First-principles data

## (100)-oriented GeNiPtSi surface (Pmn21), slab thickness = 5.3 Å
PBEsol results
work function: 4.65 eV

## molybdenum (Mo) (Im-3m), (110) slab, slab thickness = 13.4 Å
PBE results
work function: 4.53 eV
experiment: work function = 4.95 eV ((110) face)

## (11-20)-oriented Cu6Zn surface (R-3m), slab thickness = 6.4 Å
WC results
work function: 4.31 eV

## Hf2S3Te3V (Cm), 2D sheet, 1 layer thick
rev-vdW-DF2 results
remark: doubtful
work function: 5.22 eV